Task: estimate the hybrid DFT (HSE06) result for 3R-GaSe.
Answer: computed band gap 1.98 eV
In the lab, it shows a band gap of 2.0 eV.

Q: What does r2SCAN+rVV10 give for Ba2I2O3 [P-3m1, No. 164]?
A: The formation energy is -2.04 eV per atom.

Q: What does DFT (r2SCAN) give for lithium silver chromium oxide (LiAgCrO4) [Imma, No. 74]?
A: The volume is 11.6 Å³ per atom.

Q: What does r2SCAN+D4 give for SeBrF [P21, No. 4]?
A: The density is 3.86 g/cm³ and the energy above competing phases is 223 meV/atom.

Task: estimate the DFT (LDA) result for RbNdBeO3 [P63/mmc] (compare: mixture) (remark: 4f levels left out).
Answer: computed band gap in LDA 2.75 eV

Q: What does DFT-PBE give for the Ti-Fe-Co compound TiFe6Co3 [Pmmm, No. 47]?
A: The largest atomic moment is 2.68 μB, the magnetisation is 1.84 T, the size of the spin polarisation at Fermi level is 2 % and the lead of parallel spins over the best other order is 18 meV per magnetic atom.

Task: estimate the r2SCAN+U result for Rb2LiFeF6 [P-3m1].
Answer: density 3.78 g/cm³ and energy above competing phases 37 meV/atom

Task: estimate the hybrid DFT (HSE06) result for ordered La2Cd0.5Zn0.5O3S [I-4m2, No. 119].
Answer: computed band gap 2.50 eV

Task: estimate the r2SCAN+U result for lithium manganese chromium oxide (LiMnCrO4) [Pmc21, No. 26].
Answer: volume 9.4 Å³ per atom

Q: What does DFT (r2SCAN) give for SrCu2SiS4 [I-42m, No. 121]?
A: The net magnetic moment is 0.00 μB per atom.

Q: What does DFT-PBE give for cadmium tin arsenide (CdSnAs2) [Pna21, No. 33]?
A: The computed band gap is 0.00 eV.
In the lab, CdSnAs2 (I-42d) shows a band gap of 0.26 eV.

Task: estimate the r2SCAN+U result for CdMnOF2 [Cc, No. 9].
Answer: formation energy -2.25 eV per atom

Task: estimate the DFT (r2SCAN) result for barium manganese zinc arsenide (BaMnZnAs2) [I-4m2, No. 119].
Answer: net magnetic moment 0.00 μB per atom

Task: estimate the r2SCAN+U result for calcium cobalt oxide (CaCo4O5) [Cmc21, No. 36].
Answer: volume 12.8 Å³ per atom

Task: estimate the HSEsol result for chalcopyrite LiGaTe2 [I-42d, No. 122].
Answer: computed least direct gap 2.64 eV, computed band gap with spin-orbit coupling 2.21 eV, density 4.74 g/cm³ and energy above competing phases -24 meV/atom
As measured, LiGaTe2 (I-42d) has a band gap of 2.41 eV and a band gap of 2.31 eV (chalcopyrite).

Q: What does DD-r2SCANH with spin-orbit coupling give for Ga4B6O15 [R3]?
A: The excess of the least direct gap over the band gap by DD-r2SCANH is 0.28 eV.

Q: What does DFT-PBE give for the Li-Ir-Sn compound LiIrSn4 [I4/mcm, No. 140]?
A: The formation energy is -0.29 eV per atom.

Q: What does DD-r2SCANH with spin-orbit coupling give for KAlICl3 [P21/c]?
A: The excess of the least direct gap over the band gap by DD-r2SCANH is 0.02 eV.

Q: What does DFT (r2SCAN) give for lanthanum magnesium nitride (LaMg3N3) [P-31m, No. 162]?
A: The net magnetic moment is 0.00 μB per atom.

Task: estimate the DFT (r2SCAN) result for cesium fluoride (CsF2) [I4/mmm, No. 139].
Answer: density 4.11 g/cm³, energy above competing phases 42 meV/atom and cohesive energy 2.82 eV/atom

Q: What does DFT (r2SCAN) give for rubidium manganese chromium sulfide (RbMnCrS2) [Cccm, No. 66]?
A: The largest atomic moment is 3.85 μB and the magnetisation is 0.00 T.

Q: What does r2SCAN+rVV10 give for lutetium gold selenide (LuAuSe2) [Pnnm, No. 58]?
A: The computed band gap is 1.34 eV.

Task: estimate the r2SCAN+rVV10 result for cesium mercury telluride (Cs2Hg3Te4) [Pnma, No. 62].
Answer: volume 40.2 Å³ per atom

Q: What does DFT-PBEsol give for lanthanum yttrium germanide (LaYGe3) [C2221, No. 20] (compare: mixture)?
A: The band gap in PBEsol is 0.00 eV.

Q: What does r2SCAN+D4 give for SbCl3 [Pnma, No. 62]?
A: The computed band gap is 3.97 eV.

Q: What does DFT-PBE give for hafnium tin sulfide (Hf5Sn2S12) [C2/m, No. 12] (no spin)?
A: The volume is 30.9 Å³ per atom.

Q: What does r2SCAN+rVV10 give for thallium mercury telluride (Tl4HgTe3) [Iba2, No. 45]?
A: The net magnetic moment is 0.00 μB per atom.

Q: What does DFT (r2SCAN) give for CsMn3O6 [Cm]?
A: The density is 4.22 g/cm³, the energy above competing phases is -13 meV/atom and the cohesive energy is 4.82 eV/atom.

Q: What does r2SCAN+rVV10 give for yttrium manganese sulfide (Y2MnS4) [Cmc21, No. 36]?
A: The formation energy is -2.02 eV per atom.

Q: What does hybrid DFT (HSE06) give for Lu2AuO2F3 [C2/m, No. 12]?
A: The computed least direct gap is 5.03 eV and the density is 8.98 g/cm³.

Q: What does HSEsol give for yttrium silver telluride (YAgTe2) [R-3m, No. 166]?
A: The computed band gap is 1.40 eV.

Task: estimate the DFT (r2SCAN) result for actinium platinum silicide (Ac3Pt5Si) [P-62m, No. 189].
Answer: density 12.86 g/cm³, energy above competing phases 21 meV/atom, cohesive energy 6.03 eV/atom and states at Fermi level 0.69 per eV per atom